Computed values

| Crystal | Symmetry | Case | Theory | Mean atomic volume [A^3/atom] | experiment |
|---|---|---|---|---|---|
| Mo3Ir5 | Amm2 | - | r²SCAN | 14.6 | - |
| NaLaW2O8 | I-4 | - | HSE06+D3 | 13.4 | - |
| ThSbTe | P4/nmm | - | r²SCAN | 30.3 | - |
| Nb₁₅BaN₂₀ | Cm | - | r²SCAN | 12.1 | - |
| chalcopyrite CuBSe₂ | - | NSP calculation | r²SCAN+rVV10 | 16.7 | - |
| Mn₄Ce₃Ge₄ | Immm | - | r²SCAN | 20.2 | - |
| Nb₈Ca₈O₂₄N | Pm | NSP calculation | r²SCAN | 12.0 | - |
| Ag2Al2Te3S | C2 | - | r²SCAN+rVV10 | 27.6 | - |
| In₂CaO₄ | Fd-3m | - | HSE06 | 14.2 | - |
| CrMo₁₆W₁₅ | F-43m | - | r²SCAN | 15.6 | - |
| B2 ScRh | Pm-3m | - | r²SCAN | 16.6 | volume = 16.45 Å³/atom (diffraction) |
| β-FeP₄ | - | - | r²SCAN | 14.5 | volume = 14.55 Å³/atom (diffraction) |
| Pd6Au3Te | P21/m | - | r²SCAN | 16.5 | - |
| CdAg₂GeSe₂S₂ | C2 | - | r²SCAN+rVV10 | 24.2 | - |
| Cu₂MgLa₂ | P4/mbm | - | r²SCAN | 24.7 | volume = 24.86 Å³/atom (diffraction) |
| AlZn₃Rh₄ | P4/mmm | - | r²SCAN | 13.2 | - |
| SnHgLi₂Te₄ | I-42m | - | r²SCAN+rVV10 | 32.4 | - |
| BiCsCl₄ | Cmc2₁ | - | r²SCAN+rVV10 | 34.0 | - |
| InNbRh₂ | I4/mmm | - | r²SCAN+rVV10 | 15.9 | - |
| NiSeO₃ | Pnma | - | r²SCAN+U | 11.0 | - |
| GeSeS | P2₁/c | - | r²SCAN | 30.4 | - |
| InBiTe | P-3m1 | - | r²SCAN+rVV10 | 36.6 | - |
| AlGaSb₂ | R3m | - | HSEsol | 28.4 | - |
| V₂CuO₆ | P-1 | - | r²SCAN | 12.3 | - |